Computed values

GaNbS4 (gallium niobium sulfide) (space group R-3m)
functional: optB88-vdW
ΔEf: -0.65 eV/atom

intermetallic NbMo5 (space group Cmmm), +2% biaxial strain in (001), no Poisson relaxation
functional: PET-MAD-S 1.6 (machine-learned potential)
E(ε) − E(0): 15.88 meV atom⁻¹
mean in-plane stress (negative in compression): 7.734 GPa

ordered Mg0.5Zn0.5Se (space group P3m1)
functional: DFT (PBE)
average volume per atom: 25.3 A^3/atom

ScGa4AlN6 (scandium gallium aluminum nitride) (space group P3m1)
functional: DFT (r2SCAN)
reciprocal of the direction-averaged inverse hole effective mass: 1.091 m₀

Pb2HfNbO6 (lead hafnium niobium oxide) (space group P4/mmm)
functional: DFT (PBE)
remark: doubtful: it includes the strain energy of another functional's geometry
ΔEf: -2.37 eV/atom

NbPS (space group Immm), +0.5% uniaxial strain along [100]
functional: MACE-MPA-0 (machine-learned potential)
average volume per atom: 16.3 A^3/atom
lab value: unstrained NbPS (Immm): volume = 16.08 Å³/atom (diffraction)

ScBN2 (space group Cm), (100) in-plane biaxial strain of +2.4%
functional: DFT (PBE)
computed bandgap: 0.62 eV

CoPd3Ni2Si3 (cobalt palladium nickel silicide) (space group P3m1)
functional: MACE-MPA-0 (machine-learned potential)
lowest optical phonon frequency at Γ (imaginary shown as negative): 34.93 cm⁻¹

intermetallic TiCu (space group P-6m2)
functional: DFT (PBE)
ΔEf: 0.11 eV/atom
lab value: TiCu (P4/nmm): formation enthalpy = -22.2 kJ/mol (powder, calorimetry)

InScSi2O7 (space group C2)
functional: SevenNet-0 (machine-learned potential)
remark: without LO-TO splitting
highest-frequency Γ mode without LO–TO splitting: 1106 cm⁻¹

HfPtSe3Te, two-dimensional crystal, ε_biax = -0.8% in plane
functional: PET-MAD-S 1.6 (machine-learned potential)
E(ε) − E(0): 1.107 meV atom⁻¹
average in-plane stress σ2D (+ tensile, − compressive): -0.570 N/m

CSi5 (space group P-6m2), (0001) in-plane biaxial strain of -0.5%
functional: DFT (r2SCAN)
computed bandgap: 0.00 eV